{"formula": "trigonal GeSi₄C", "sg": "P3m1", "xc": "PET-OMAD-S (machine-learned potential)", "mean atomic volume [Å3/atom]": 17.0}
{"formula": "orthorhombic IrNiCu₂Al₄", "sg": "Cmmm", "xc": "SevenNet-0 (machine-learned potential)", "mean atomic volume [Å3/atom]": 13.2}
{"formula": "cubic ordered AlAs₀.₂₅P₀.₇₅", "sg": "P-43m", "xc": "PBEsol+D3", "mean atomic volume [Å3/atom]": 21.1}
{"formula": "hexagonal ThAg₂", "sg": "P6/mmm", "xc": "r2SCAN meta-GGA", "mean atomic volume [Å3/atom]": 22.9, "expt.": "volume = 22.65 Å³/atom (diffraction)"}
{"formula": "rhombohedral RhAl", "sg": "R-3m", "xc": "DFT (PBE)", "mean atomic volume [Å3/atom]": 13.5}
{"formula": "rhombohedral ScAgS₂", "sg": "R3m", "xc": "SevenNet-0 (machine-learned potential)", "mean atomic volume [Å3/atom]": 21.1}
{"formula": "hexagonal HfNi₂Sb", "sg": "P6₃/mmc", "xc": "DFT (PBEsol)", "mean atomic volume [Å3/atom]": 15.3}
{"formula": "tetragonal perovskite SrRuO₃", "sg": "I4/mcm", "xc": "MACE-MPA-0 (machine-learned potential)", "mean atomic volume [Å3/atom]": 12.5, "expt.": "SrRuO3 (Pnma): volume = 12.08 Å³/atom (diffraction)"}
{"formula": "tetragonal ordered CdSe₀.₅S₀.₅", "sg": "P-4m2", "xc": "DFT (PBE)", "mean atomic volume [Å3/atom]": 28.0}
{"formula": "tetragonal YSc₂InN₄", "sg": "I-4m2", "xc": "DFT (PBEsol)", "mean atomic volume [Å3/atom]": 12.3}
{"formula": "cubic ordered Mg₀.₂₅Hg₀.₇₅Te", "sg": "P-43m", "xc": "PET-OMat-S (machine-learned potential)", "mean atomic volume [Å3/atom]": 36.3}
{"formula": "orthorhombic ZrSnS₄", "sg": "Imma", "xc": "r2SCAN meta-GGA", "mean atomic volume [Å3/atom]": 23.9}